Computed values

Formula	Space group	System	Theory	Remark	Result	measured
orthorhombic Pt2Mo	Immm, No. 71	-	r2SCAN meta-GGA	-	formation energy from the elements -0.39 eV atom⁻¹	-
cubic Cd2Pt6B	Fm-3m, No. 225	-	Eliashberg theory (on r2SCAN's linear response, with PBEsol's spin-orbit correction)	-	γ (r2SCAN, with SOC correction if any) 13.42 mJ/(mol K²); anisotropic Migdal–Eliashberg critical temperature Tc (r²SCAN, SOC-corrected where applicable) 0.0 K; r2SCAN electron-phonon coupling constant λ including any spin-orbit correction 0.24; isotropic Eliashberg Tc (r2SCAN, SOC-corrected where applicable) 0.0 K; product λ⟨ω²⟩ of EPC constant and mean square phonon frequency 80 meV²; Allen-Dynes logarithmic average frequency ωln (r2SCAN, any SOC correction included) 10.2 meV	-
Li2Cd2O3	R-3m	(01-18) surface	r2SCAN meta-GGA	-	surface energy σ 0.81 J/m2	-
monoclinic Mo5CaO8	P21/c, No. 14	(001) face	r2SCAN meta-GGA	-	surface energy σ 1.23 J/m2	-
TiNbC2	R-3m	-	G0W0@r2SCAN	-	excited-electron lifetime at 2 eV from one-shot GW 9.1 fs; G0W0 electron inelastic mean free path at 2 eV 4.4 nm; G0W0 electron inelastic mean free path at 5 eV 1.1 nm; inelastic lifetime τ of 2 eV holes in the G0W0 approximation 13.2 fs; G0W0 hole inelastic mean free path at 2 eV 9.6 nm	-
monoclinic Mn2CaF10	C2, No. 5	-	HSE06 hybrid DFT	-	volume per atom 14.9 Å3/atom	-
monoclinic Rh2BaSi9	C2/c, No. 15	-	r2SCAN meta-GGA	-	B0 119 GPa	-
orthorhombic CuY2Te	Cmcm, No. 63	-	r2SCAN+rVV10	-	volume per atom 25.2 Å3/atom	-
rhombohedral VIn3O6	R-3, No. 148	-	PBEsol+U, on the structure from r2SCAN+U	-	clamped-ion dielectric permittivity ε(∞) 5.30	-
orthorhombic Ni4CaO6	Cmcm, No. 63	-	r2SCAN+rVV10	-	volume per atom 9.6 Å3/atom	-
orthorhombic ZnY4S2	Cmcm, No. 63	-	anisotropic Eliashberg theory in r2SCAN	-	anisotropic Migdal–Eliashberg critical temperature Tc (r²SCAN, SOC-corrected where applicable) 1.4 K	-
monoclinic TaInO3	C2/m, No. 12	(001) face	r2SCAN meta-GGA	-	surface energy σ 0.18 J/m2	-
tetragonal Ag2PSe4	I-42m, No. 121	-	r2SCAN meta-GGA	-	net magnetization 0.00 Bohr magnetons per atom	-
triclinic Zr3Y4O12	P-1, No. 2	-	r2SCAN0	-	volume per atom 13.1 Å3/atom	-
rhombohedral Ta3Te2	R32, No. 155	-	r2SCAN meta-GGA	-	spin polarization P of the electric current (P < 0 for minority spin) 0.00 %; smallest principal value of the plasma frequency tensor 2.66 eV; highest Drude plasma frequency along any direction 2.79 eV; ρ × λ 18.5 10⁻¹⁶ Ω m²; resistivity times electron mean free path along the axis where the product is smallest 18.0 10⁻¹⁶ Ω m²; resistivity × electron MFP, worst axis 19.5 10⁻¹⁶ Ω m²	-
Ba6HfO8	Fm-3m	temperature: 300	Boltzmann equation in the hybrid HSE06	-	average κL at 300 K (HSE06, BTE) 1.70 W/m·K; lattice contribution to the thermal conductivity at 300 K, minimized over direction (Boltzmann equation, HSE06 hybrid functional) 1.70 W/m·K; ratio of maximum to minimum directional lattice thermal conductivity at 300 K from the Boltzmann transport equation with HSE06 1.00; HSE06 mean relative line width of the phonon modes at 300 K from the Peierls-Boltzmann equation 6.37 %; proportion of lattice thermal conductivity due to interband phonon tunnelling at 300 K (Boltzmann transport, HSE06) 23.38 %	-
rhombohedral SnGeO3	R-3, No. 148	-	HSE06+D3	-	calculated Eg^dir 3.86 eV; calculated Eg^SOC 2.60 eV; density ρ 5.60 g/cm^3; decomposition energy ΔEd (compound minus competing phases) 20 meV per atom	-
tetragonal Ca5GeSi2	I4/mcm, No. 140	(102) face	DFT (PBEsol)	-	surface energy σ 0.82 J/m2	-
half-Heusler NiTiSb	-	-	r2SCAN+rVV10	-	net magnetization 0.00 Bohr magnetons per atom	-
monoclinic AlInTe3	Cc, No. 9	(010) face	r2SCAN meta-GGA	-	ionization energy 5.34 eV	-
Sn4GeTe4Se	R3m	-	r2SCAN+rVV10	-	max. AOFM for longitudinal acoustic waves 46465.5 10⁻¹⁵ s³/kg; highest value of the Brillouin figure n⁷p²/(ρv) 1.99834e+06 10⁻⁹ m² s/kg; pressure coefficient of the mean refractive index 592.00 10⁻³ per GPa	-
tetragonal ZnMn6GeN2	P4/mmm, No. 123	-	r2SCAN meta-GGA	-	maximum on-site magnetic moment 3.21 μB; μ_0M_s 0.01 T; absolute value of the spin polarization at EF 6 %	-
orthorhombic Pd4ScCa3	Pmmm, No. 47	spin-orbit: if heavy	r2SCAN meta-GGA	-	ρ(300 K) for 8 nm × 8 nm wire (r2SCAN, SOC-corrected where applicable) 17.1 uOhm cm	-
rhombohedral Zr2Se3	R-3, No. 148	(02-21) face	r2SCAN meta-GGA	-	workfunction 4.36 eV	-
monoclinic CdCu2SiSe4	Pc, No. 7	-	r2SCAN+rVV10	-	formation energy from the elements -0.45 eV atom⁻¹	-
triclinic Al4Sc4O11	P1, No. 1	-	r2SCAN+rVV10	-	shear modulus 123 GPa; modulus of elasticity 310 GPa	-
alpha-TaBiO4	-	-	HSE06+D3	-	calculated Eg^dir 4.59 eV; density ρ 9.33 g/cm^3; decomposition energy ΔEd (compound minus competing phases) -33 meV per atom	TaBiO4 (P-1): band gap = 2.77 eV (powder, UV-visible diffuse reflectance); TaBiO4 (phase not stated): density = 9.149 g/cm³ (from XRD lattice parameters)
Hf3ZrO	C2/c	-	r2SCAN meta-GGA	-	formation energy from the elements -1.19 eV atom⁻¹	-
rhombohedral SnIn3O6	R-3, No. 148	-	r2SCAN meta-GGA	without scattering by electrons; metallic, and in good metals electrons carry most of the heat; the lattice part leaves out scattering by electrons, so may be too high	electronic part of the thermal conductivity at 300 K derived from the electrical resistivity via the W–F law 44.00 W/m·K; lattice thermal conductivity κa at 300 K from r2SCAN BTE calculations 4.77 W/m·K; lattice thermal cond. κ_latt ∥ b (T = 300 K, r2SCAN, Boltzmann eq.) 4.77 W/m·K; c-axis κ_lat at 300 K from first-principles Boltzmann transport (r²SCAN) 3.96 W/m·K; isotropic average of the lattice thermal conductivity tensor at 300 K without isotopic disorder (phonon Boltzmann equation, r2SCAN meta-GGA) 4.51 W/m·K; lattice thermal conductivity along the most conductive direction at 300 K (BTE, r2SCAN) 4.77 W/m·K	-
Sr4Cu3Mn2O4Se4	Ibam	-	PBEsol+DMFT at 600 K	sensitive to the assumed scattering	S²σ (paramagnetic, DMFT, T = 600 K) 0.6 μW/(cm K²)	-
trigonal MnLaSbO6	P312, No. 149	-	r2SCAN meta-GGA	-	mean free path above which phonons carry half of the heat at 300 K (Boltzmann transport, r²SCAN) 28.2 nm; r2SCAN BTE 4ph share of heat-carrying phonon scattering at T = 300 K 4.4 %	-
monoclinic CdHg2Te3	Cc, No. 9	-	HSE06 hybrid DFT	-	calculated Eg^dir 0.48 eV	-